Simulation summary

| Formula | Space group | System | Theory | Remark | Result | expt. |
|---|---|---|---|---|---|---|
| Pb2SeTe | P2/m | I substituting for Se (site 2 of 2), 1 in 6 | HSE06 | doubtful: the cells may differ in a second way, such as a distortion that only some of them made, so their differences needn't come from the stated change | theoretical maximum gap around the Fermi energy 0.818 eV | undoped PbSe0.5Te0.5 (alloy, Fm-3m): band gap 0.3 eV (300 K, optical gap) |
| monoclinic indium digermanate | - | - | evGW@r2SCAN | - | theoretical maximum gap around the Fermi energy 4.478 eV; theoretical HOMO-LUMO gap 4.478 eV | band gap 4.43 eV |
| hexagonal MgCdZnO₃ | P6₃mc | neutral v(Cd), cell size N_atoms = 48 | RS-DDH | - | theoretical maximum gap around the Fermi energy 1.298 eV; theoretical HOMO-LUMO gap 0.521 eV; net magnetic moment of the simulation cell (spin only) 2 Bohr magnetons; highest spin magnetic moment among all atomic sites 0.573 Bohr magnetons | - |
| double perovskite Sr₂GdRuO₆ | - | neutral Sr(Ru), cell size N_atoms = 40 | HISS | not the ground state | theoretical maximum gap around the Fermi energy 1.035 eV; theoretical HOMO-LUMO gap 0.017 eV; net magnetic moment of the simulation cell (spin only) 34 Bohr magnetons; highest spin magnetic moment among all atomic sites 6.861 Bohr magnetons | - |
| MgHg3Te4 | Pmn21 | neutral Te vacancy (site 1 of 3), 32-atom cell | evGW0@PBEsol | - | theoretical maximum gap around the Fermi energy 1.045 eV; theoretical HOMO-LUMO gap 1.045 eV | - |
| rhombohedral Na₂SrSnCl₆ | R3 | neutral v(Cl) (site 1 of 2), cell size N_atoms = 30 | HSE06 | - | theoretical maximum gap around the Fermi energy 2.453 eV; theoretical HOMO-LUMO gap 1.554 eV; net magnetic moment of the simulation cell (spin only) 1 Bohr magnetons; highest spin magnetic moment among all atomic sites 0.316 Bohr magnetons | - |
| orthorhombic Sr₇TaO₈ | Fmm2 | dopants close together | WC | - | theoretical maximum gap around the Fermi energy 2.271 eV; theoretical HOMO-LUMO gap 0.000 eV | - |
| cubic Rb₂MgCdF₆ | Fm3̄m | - | r2SCAN+D4 | - | theoretical maximum gap around the Fermi energy 6.064 eV; theoretical HOMO-LUMO gap 6.064 eV | - |
| tetragonal Ti₂VO₆ | P4₂/mnm | neutral Va(O) (site 2 of 2), cell size N_atoms = 36 | HSE06 | doubtful | theoretical maximum gap around the Fermi energy 0.919 eV | - |
| orthorhombic silver sesquioxide | Fdd2 | - | GW (G0W0@r2SCAN) | - | theoretical maximum gap around the Fermi energy 1.283 eV; theoretical HOMO-LUMO gap 1.283 eV | - |
| rhombohedral K₄CdBi₂ | R3̄m | - | HSE06 | - | theoretical maximum gap around the Fermi energy 0.911 eV; theoretical HOMO-LUMO gap 0.911 eV | - |
| antiperovskite Ca₃SnO | - | Br(O), 1 in every 8 substituted | HSE06 | - | theoretical maximum gap around the Fermi energy 0.390 eV; theoretical HOMO-LUMO gap 0.000 eV | - |
| orthorhombic Ag₃TaSe₂Te₂ | Cmm2 | neutral Se(Ag) (site 1 of 2), cell size N_atoms = 32 | HSE06 | - | theoretical maximum gap around the Fermi energy 1.386 eV; theoretical HOMO-LUMO gap 0.421 eV; net magnetic moment of the simulation cell (spin only) 1 Bohr magnetons; highest spin magnetic moment among all atomic sites 0.200 Bohr magnetons | - |
| monoclinic Mg₃ZnO₄ | C2/m | In(Mg) (site 3 of 3), 1 in every 12 substituted | optB88-vdW+U | - | theoretical maximum gap around the Fermi energy 2.376 eV; theoretical HOMO-LUMO gap 0.000 eV | - |
| monoclinic Mg₂Ga₃AlO₈ | C2/m | neutral v(O) (next to 1 Al, 1 Ga and 2 Mg), cell size N_atoms = 28 | HSE06 | - | theoretical maximum gap around the Fermi energy 2.888 eV; theoretical HOMO-LUMO gap 2.888 eV | - |
| trigonal In₃AlSb₄ | P3m1 | neutral In(Al), cell size N_atoms = 32 | RS-DDH | - | theoretical maximum gap around the Fermi energy 0.438 eV; theoretical HOMO-LUMO gap 0.438 eV | - |
| ZrSiO4 | I41/amd | Be substituting for Si, 12.5% Be | HISS | - | theoretical maximum gap around the Fermi energy 4.842 eV; theoretical HOMO-LUMO gap 0.767 eV; net magnetic moment of the simulation cell (spin only) 2 Bohr magnetons; highest spin magnetic moment among all atomic sites 0.406 Bohr magnetons | undoped ZrSiO4 (body-centred tetragonal, I41/amd): band gap 6.5 eV (approximate) |
| paratellurite (tellurium(IV) oxide) | - | Sc(Te), 1 in every 16 substituted | HISS | - | theoretical maximum gap around the Fermi energy 4.189 eV; theoretical HOMO-LUMO gap 0.000 eV; net magnetic moment of the simulation cell (spin only) 1 Bohr magnetons; highest spin magnetic moment among all atomic sites 0.104 Bohr magnetons | undoped TeO2 (α, P41212): optical gap 3.75 eV |
| chalcopyrite ZnGeP2 | I-42d | - | HSE06 | - | theoretical maximum gap around the Fermi energy 1.931 eV; theoretical HOMO-LUMO gap 1.931 eV | band gap 2.1 eV (single crystal, 300 K) |
| monoclinic Sr₃Ga₂As₄ | C2/c | neutral v(Ga), cell size N_atoms = 36 | r2SCAN | - | theoretical maximum gap around the Fermi energy 0.537 eV; theoretical HOMO-LUMO gap 0.132 eV | - |
| rhombohedral Mg₂GaAl₃O₈ | R3m | neutral Mg(Al), cell size N_atoms = 56 | r2SCAN | - | theoretical maximum gap around the Fermi energy 4.364 eV; theoretical HOMO-LUMO gap 0.000 eV | - |
| monoclinic SrGeBr₄ | C2 | Li(Ge), 1 in every 6 substituted | sX-LDA | - | theoretical maximum gap around the Fermi energy 2.693 eV; theoretical HOMO-LUMO gap 0.608 eV; net magnetic moment of the simulation cell (spin only) 1 Bohr magnetons; highest spin magnetic moment among all atomic sites 0.244 Bohr magnetons | - |
| MgCN2 | R-3m | As substituting for C, 1 in 8 | HSEsol | - | theoretical maximum gap around the Fermi energy 1.476 eV; theoretical HOMO-LUMO gap 1.476 eV; net magnetic moment of the simulation cell (spin only) 1 Bohr magnetons; highest spin magnetic moment among all atomic sites 0.238 Bohr magnetons | - |
| monoclinic Mg₃Cd₃S₅Te | Cm | neutral Mg(Cd) (site 3 of 3), cell size N_atoms = 36 | LDA | - | theoretical maximum gap around the Fermi energy 1.020 eV; theoretical HOMO-LUMO gap 1.020 eV | - |